With DFT-HSE06, we obtain for a neutral vacant I site (site 2 of 4) in monoclinic TlAlI4 in P21/c (24-atom simulation cell) a calculated widest gap in the density of states around E_F of 1.831 eV, a calculated electronic gap between occupied and empty levels of 1.831 eV, a total spin moment m_s of the cell of 1 μB and a maximum atom-resolved spin moment of 0.313 μB.

With DFT-PBEsol, we obtain for Rb2NaMnO4 in P21/m (remark: doubtful) a calculated widest gap in the density of states around E_F of 1.610 eV.

Calculations on triclinic Ga2Al2AsSb3 in P1 with DFT-HSE06 yield a calculated widest gap in the density of states around E_F of 1.014 eV and a calculated electronic gap between occupied and empty levels of 1.014 eV.

Calculations on Hg substituting for Cd in zinc-blende CdSe in F-43m (1 in 16) with TPSSh yield a calculated widest gap in the density of states around E_F of 1.237 eV and a calculated electronic gap between occupied and empty levels of 1.237 eV. Experiment gives undoped CdSe (zincblende, F-43m) a band gap of 1.7 eV (300 K).

Calculations on a substitutional As impurity at the Te site in monoclinic Cd2HgSeTe2 in C2 (1/8 substitution) with DFT-HSE06 yield a calculated widest gap in the density of states around E_F of 0.695 eV and a calculated electronic gap between occupied and empty levels of 0.000 eV.

Calculations on a neutral S vacancy (site 3 of 3) in Mo2S3Se in P-6m2 (36-atom cell) with DFT-HSE06 yield a calculated widest gap in the density of states around E_F of 0.625 eV and a calculated electronic gap between occupied and empty levels of 0.625 eV. In experiments on Mo2S3Se (alloy, P63/mmc), the optical gap is 1.79 eV (1 layer, photoluminescence).

With DFT-HSE06, we obtain for a substitutional Sn impurity at the Se site in chalcopyrite AgGaSe2 (1/16 substitution) a calculated widest gap in the density of states around E_F of 0.633 eV and a calculated electronic gap between occupied and empty levels of 0.633 eV. When undoped AgGaSe2 (I-42d) is measured, the band gap is 1.7 eV (optical absorption edge).

With DFT-HSE06, we obtain for a substitutional S impurity at the Se site in a sheet of BiSeBr (1/12 substitution) a calculated widest gap in the density of states around E_F of 2.275 eV and a calculated electronic gap between occupied and empty levels of 2.275 eV.

Calculations on a neutral vacant Mn site (9-fold site) in triclinic Ca2Mn2O2SSe in P1 (32-atom simulation cell) with r²SCAN+rVV10 yield a calculated widest gap in the density of states around E_F of 1.118 eV and a calculated electronic gap between occupied and empty levels of 0.264 eV.

With DFT-HSE06, we obtain for monoclinic ScVP2O8 in C2/m (remark: doubtful) a calculated widest gap in the density of states around E_F of 3.392 eV.

With evGW0@PBEsol, we obtain for rhombohedral NaLi2InF6 in R3 a calculated widest gap in the density of states around E_F of 9.870 eV and a calculated electronic gap between occupied and empty levels of 9.870 eV.

With SOGGA, we obtain for a substitutional Mg impurity at the Al site (site 4 of 5) in rhombohedral Ga3Al5P2As6 in R3m (1/15 substitution) a calculated widest gap in the density of states around E_F of 0.850 eV and a calculated electronic gap between occupied and empty levels of 0.000 eV.

Calculations on a substitutional Ta impurity at the In site in wurtzite InAs (x_Ta = 6.25%) with DFT-HSE06 (remark: doubtful: the moment doesn't fit the electron count, so bands are partly filled on this k-mesh) yield a calculated widest gap in the density of states around E_F of 0.545 eV, a calculated electronic gap between occupied and empty levels of 0.000 eV, a total spin moment m_s of the cell of 1.75 μB and a maximum atom-resolved spin moment of 1.077 μB. Experiment gives InAs (wurtzite, P63mc) a band gap of 0.48 eV (nanostructure, 10 K, polarized photocurrent spectroscopy).

Calculations on a substitutional Cs impurity at the K site in orthorhombic K2NaAlP2 in Ibam (1/8 substitution) with DFT-HSE06 yield a calculated widest gap in the density of states around E_F of 2.270 eV and a calculated electronic gap between occupied and empty levels of 2.270 eV.

With DFT-HSE06, we obtain for a substitutional Na impurity at the Li site in monoclinic K2Li2RhO4 in C2/m (x_Na = 12.5%) (remark: doubtful: the cell isn't fully relaxed) a calculated widest gap in the density of states around E_F of 1.061 eV, a calculated electronic gap between occupied and empty levels of 1.061 eV, a total spin moment m_s of the cell of 4 μB and a maximum atom-resolved spin moment of 0.627 μB.

Calculations on a neutral vacant O site in trigonal RbGeO6I in P312 (27-atom simulation cell) with GW (G0W0@PBEsol) yield a calculated widest gap in the density of states around E_F of 4.573 eV and a calculated electronic gap between occupied and empty levels of 4.573 eV.

Calculations on a substitutional Cd impurity at the Hg site in tetragonal AgHg2InTe4 in I-42m (1/8 substitution) with DFT-HSE06 yield a calculated widest gap in the density of states around E_F of 0.531 eV and a calculated electronic gap between occupied and empty levels of 0.531 eV.

With DFT-HSE06, we obtain for Ir substituting for Zn in zinc-blende ZnS in F-43m (1 in 16) a calculated widest gap in the density of states around E_F of 1.963 eV, a calculated electronic gap between occupied and empty levels of 1.963 eV, a total spin moment m_s of the cell of 3 μB and a maximum atom-resolved spin moment of 1.830 μB. Measurements on undoped ZnS (zincblende, F-43m) find a band gap of 3.68 eV (300 K).

Calculations on a neutral vacant S site (site 1 of 3) in orthorhombic Zn7S5Se2 in Imm2 (28-atom simulation cell) with DFT-r2SCAN yield a calculated widest gap in the density of states around E_F of 2.099 eV and a calculated electronic gap between occupied and empty levels of 2.099 eV.

With DFT-HSE06, we obtain for BaSr4O5 in C2/m a calculated widest gap in the density of states around E_F of 4.404 eV and a calculated electronic gap between occupied and empty levels of 4.404 eV.

Calculations on InGaAl2P4 in I-4 with HISS yield a calculated widest gap in the density of states around E_F of 2.648 eV and a calculated electronic gap between occupied and empty levels of 2.648 eV.

With DFT-HSE06, we obtain for a substitutional Ti impurity at the In site in rhombohedral TlCu2InCl6 in R-3 (1/4 substitution) (remark: doubtful) a calculated widest gap in the density of states around E_F of 2.447 eV.

Calculations on Bi substituting for Si (site 2 of 7) in 21R-SiC in R3m (4.76% Bi) with DFT-HSE06 (remark: doubtful: the moment doesn't fit the electron count, so bands are partly filled on this k-mesh) yield a calculated widest gap in the density of states around E_F of 2.212 eV, a calculated electronic gap between occupied and empty levels of 0.000 eV, a total spin moment m_s of the cell of 0.555 μB and a maximum atom-resolved spin moment of 0.061 μB. Measurements on undoped SiC (21R, R3m) find a band gap of 2.86 eV (exciton energy gap, at 4.2 or 6 K).

With DFT-HSE06, we obtain for monoclinic Rb4Sn2Te9I in Cm (near configuration) a calculated widest gap in the density of states around E_F of 1.057 eV and a calculated electronic gap between occupied and empty levels of 1.057 eV.